Sr2CdPbS4 (space group P2/m) by mBEEF -> formation energy per atom -1.45 eV per atom
Ca2MgTeO6 (space group C2/m) by rSCAN (remark: doubtful: it includes the strain energy of another functional's geometry) -> formation energy per atom -2.60 eV per atom
Sr3PtO4 (space group I4/mmm) by r²SCAN (remark: doubtful: two programs disagree under PBEsol) -> formation energy per atom -2.38 eV per atom
rhombohedral Zr<sub>3</sub>N (space group R-3c) by r²SCAN -> room-temperature resistivity 67.3 μΩ·cm
trigonal Sr<sub>2</sub>SH<sub>2</sub> (space group P-3m1) by SCAN+rVV10 -> m<sub>h</sub>* (harmonic average over directions) 0.573 mₑ
scheelite-type WCaO<sub>4</sub>, ε = +2% along [001], all other strain components zero by PBEsol -> energy relative to the unstrained structure 1.962 meV per atom, uniaxial stress (+ tensile, − compressive) 2.393 GPa
CuAu-ordered AlCuSe<sub>2</sub> (space group P-4m2) by LDA -> volume 20.2 Å3/atom; vs expt.: AlCuSe2 (I-42d): volume 21.54 Å³/atom (diffraction)
Si2Al3 (space group R-3m) by r2SCAN-L (remark: doubtful: it includes the strain energy of another functional's geometry) -> formation energy per atom 0.30 eV per atom
tetragonal Pd<sub>3</sub>NbMg<sub>2</sub> (space group P4/mmm), (100) biaxial strain, ε = +1% by MACE-MPA-0 (machine-learned potential) -> softest optical mode frequency at q = 0 (negative if unstable) 71.08 1/cm
monoclinic Zn<sub>2</sub>Mg<sub>2</sub>STe<sub>2</sub>Se (space group Pm) by PET-MAD-S 1.6 (machine-learned potential) -> aggregate shear-wave velocity V<sub>S</sub> 2.237 km/s, Debye temperature from elastic constants 249.4 K
HfTi2NbN4 (space group Pmm2), on the lattice of HfZr2NbN4 by HSE12+SOC -> density of states within about 0.2 eV of the Fermi energy 0.343 states/eV per atom
rhombohedral Au<sub>3</sub>LiNa<sub>2</sub>C<sub>6</sub> (space group R32) by vdW-DF2 -> volume 20.3 Å3/atom
TiZrSnS6 (space group Cm) by rVV10 -> volume 22.5 Å3/atom
rhombohedral SnZr<sub>2</sub>N (space group R3m) by PET-OMat-S (machine-learned potential) (remark: without LO-TO splitting) -> top zone-centre optical mode 463 1/cm
orthorhombic BiFe<sub>2</sub>SbO<sub>8</sub> (space group Immm), uniaxial [100] strain of +0.8% by HSE06 -> mean lateral strain ε<sub>lat</sub> -0.305 %
trigonal Zn<sub>4</sub>Cd<sub>2</sub>S<sub>3</sub>Se<sub>3</sub> (space group P3m1) by PET-OMAD-S (machine-learned potential) (remark: without LO-TO splitting) -> top zone-centre optical mode 320 1/cm